Computed values

Q: What does r2SCAN+rVV10 give for BeS (#164)?
A: The modulus of elasticity in shear is 24.1 GPa, the Young's modulus is 60.7 GPa, the Poisson's ratio is 0.26, the density ρ is 2.16 g/cm³, the bulk modulus of elasticity is 28.8 GPa and the universal anisotropy factor AU is 11.
Experimentally, BeS (F-43m) has a bulk modulus of 105 GPa. Experimentally, BeS (cubic, F-43m) has a density of 2.36 g/cm³ (298 K).

Task: estimate the r2SCAN+rVV10 result for Sr₃Se₂S (#164).
Answer: energy offset between the first and second valence bands 0.00 eV

Q: What does r2SCAN give for PbInOsTh₂ (#11)?
A: The theoretical Eg is 0.0 eV.

Task: estimate the r2SCAN+rVV10 result for C₈H₅LiO₄ (#14).
Answer: per-atom electron population of the occupied H(1s) states 0.6, centroid of the occupied H 1s PDOS (E_VBM = 0) -5.65 eV, per-atom electron population of the occupied C(2p) states 2.6, centroid of the occupied C 2p PDOS (E_VBM = 0) -4.57 eV, per-atom electron population of the occupied O(2p) states 4.8 and centroid of the occupied O 2p PDOS (E_VBM = 0) -3.44 eV

Q: What does r2SCAN give for AgPtPd₂ (#65)?
A: The modulus of elasticity in shear is 59.7 GPa, the Young's modulus is 162 GPa, the Poisson's ratio is 0.35, the density ρ is 13.9 g/cm³, the bulk modulus of elasticity is 185 GPa and the universal anisotropy factor AU is 0.95.

Task: estimate the HSE06 result for YCu3(OH)6Cl3 (P-3m1).
Answer: maximum absolute site-projected moment within Cu spheres 0.77 Bohr magnetons

Q: What does r2SCAN give for BaYCu10 (Pmmm)?
A: The electric field gradient Vzz at Ba is 13.8 ×10²¹ V/m², the electric field gradient asymmetry η at the barium nucleus is 0.03, the magnitude of the Ba quadrupole coupling constant is 79.0 MHz, the maximum barium nuclear quadrupole resonance (NQR) frequency is 39.5 MHz, the electric field gradient Vzz at Y is 6.13 ×10²¹ V/m² and the electric field gradient asymmetry η at the yttrium nucleus is 0.40.

Task: estimate the r2SCAN result for OsCa₂IO₆ (#12).
Answer: magnitude of ms(Os) with SOC 0.34 Bohr magnetons